At the PET-OMat-S (machine-learned potential) level, vacancy-ordered double perovskite Cs2WCl6 (Fm-3m) shows a bulk modulus K of 9 GPa.

According to PET-OMAD-S (machine-learned potential), NbRuCN (P-6m2) has a bulk modulus K of 261 GPa.

At the MACE-MPA-0 (machine-learned potential) level, PtIrSi2 (Pmn2_1) shows a bulk modulus K of 213 GPa.

At the PBE level, bcc Fe (Im-3m) shows a bulk modulus K of 197 GPa. Measurements on it find a bulk modulus of 169.8 GPa (bcc).

At the PBEsol level, AgCaAs (P6_3/mmc) shows a bulk modulus K of 61 GPa.

At the PET-OMat-S+D3(BJ) (machine-learned potential) level, Sb4SeTe5 (P1) shows a bulk modulus K of 33 GPa.

According to PBEsol, Pt8GeSi3 (P2/m) has a bulk modulus K of 224 GPa.

According to PBE, MnZn3 (Pm-3m) (remark: not the ground state) has a bulk modulus K of 89 GPa.

At the PET-OMat-S (machine-learned potential) level, KLi6Sc (R-3m) shows a bulk modulus K of 10 GPa.

At the SevenNet-0 (machine-learned potential) level, KI (potassium iodide) (Fm-3m) shows a bulk modulus K of 11 GPa. In experiments on it, the bulk modulus is 12.15 GPa (rock salt, single crystal, 298 K, adiabatic, ultrasonic pulse).

At the GFN1-xTB (tight binding) level, InN (P63/mmc) shows a bulk modulus K of 102 GPa. Measurements on InN (P63mc) find a bulk modulus of 126 GPa (powder).

At the MACE-MPA-0 (machine-learned potential) level, AgAl5 (P2/m) shows a bulk modulus K of 82 GPa.